Computed values

| formula | space group | system | method | remark | result | expt. |
|---|---|---|---|---|---|---|
| BiNbO₄ | P1̄, no. 2 | Ruᵢ | the study of a defect (r2SCAN, against HSE06's band edges) | - | defect's formation energy in mid-gap, under the growth that favours it 2.13 eV; mid-gap cost of interstitial Ru from its element 2.13 eV | - |
| As₃SeZr₂ (111) surface | P4mm, no. 99 | - | r²SCAN | - | surface energy 0.73 J/m² | - |
| FO₁₂Pb₅Ta₃ (0001) surface | P6₃/m, no. 176 | - | r²SCAN | - | adsorption energy of whole H2 in r2SCAN -0.06 eV | - |
| Ga2Al4O9 | P-3c1 | - | HSE | - | calculated least direct gap 6.74 eV | - |
| Li₂O₃Si | Cmc2₁, no. 36 | - | r²SCAN | - | net magnetic moment 0.00 μB per atom | - |
| Sc3As2Se | Immm | (010) surface | GGA-PBEsol | - | work function 3.55 eV | - |
| Ba2TiO4 | P21/c | interstitial Na | r2SCAN, against HSE06's band edges | - | defect's donor level, below the conduction-band bottom 1.03 eV; defect's deepest level, from the nearer band edge 1.03 eV | - |
| Lu2Ni2Hg | Cmmm | - | r²SCAN | - | bulk modulus 95 GPa | - |
| Mn3Fe2Si3 | P63/mcm | (0001) surface | r²SCAN | - | adsorption energy of H by r2SCAN -0.75 eV; adsorption energy of S by r2SCAN -1.84 eV; adsorption energy of H less that of S by r2SCAN 1.09 eV | - |
| thortveitite-type O₇Sc₂Si₂ | - | - | HSE | - | electronic permittivity 3.16; lowest optical vibration at Γ 144 cm⁻¹; highest vibration at Γ, with the longitudinal shift 1232 cm⁻¹ | - |
| CrGa₁₅O₄₈Si₁₆ | Cm, no. 8 | - | r²SCAN | the magnetic order is undecided | largest atomic moment 2.41 μB; magnetisation 0.04 T; lead of parallel spins over the best other order 0.0 meV per magnetic atom | - |
| In₂SbSe (110) surface | P4/mmm, no. 123 | - | RPBE | - | work function 4.30 eV | - |
| Ca2Zr3O8 | C2/m | - | r²SCAN | - | density 4.30 g/cm³; energy above competing phases 59 meV/atom; cohesive energy 6.94 eV/atom | - |
| In₂Ni₃Se₂ (0001) surface | R3̄m, no. 166 | - | RPBE | on (0001), next to Ni | transition-state energy for splitting H2 in RPBE 0.74 eV; energy of H2's fragments side by side in RPBE 0.30 eV | - |
| PdSe₂Sn | Pmn2₁, no. 31 | - | RPBE | on (101) | double layer's capacitance in RPBE 13.8 μF/cm²; potential of zero charge in RPBE 0.07 V | - |
| NaYTe4 | P4/nbm | - | r2SCAN+rVV10 | - | formation energy -1.02 eV per atom | - |
| Bi₃Rh₂ (101̄0) surface | P6₃/mmc, no. 194 | - | r²SCAN | - | surface energy 0.59 J/m² | - |
| chalcopyrite GeSb₂Zn | I4̄2d, no. 122 | - | evGW0 from r2SCAN | - | least direct gap by evGW0 0.76 eV | - |
| Nb₂Si | Pnma, no. 62 | - | r²SCAN | - | formation energy -0.65 eV per atom | - |
| LaO₁₂Sc₄Y₃ | Pm, no. 6 | - | HSE | - | calculated band gap 6.19 eV | - |
| rock-salt SnTe | Fm3̄m, no. 225 | without spin polarization | HSEsol | - | volume 31.0 Å³ per atom | SnTe (Fm-3m): volume 31.55 Å³/atom (diffraction) |
| Ca₂FP | Pmmn, no. 59 | - | r²SCAN | - | formation energy -2.41 eV per atom | - |
| GaGeSr | P6₃/mmc, no. 194 | - | r²SCAN | - | formation energy -0.64 eV per atom | - |
| Cd₁₆Mg₇PbS₈Se₁₆ | Pm, no. 6 | - | HSEsol | - | net magnetic moment 0.00 μB per atom | - |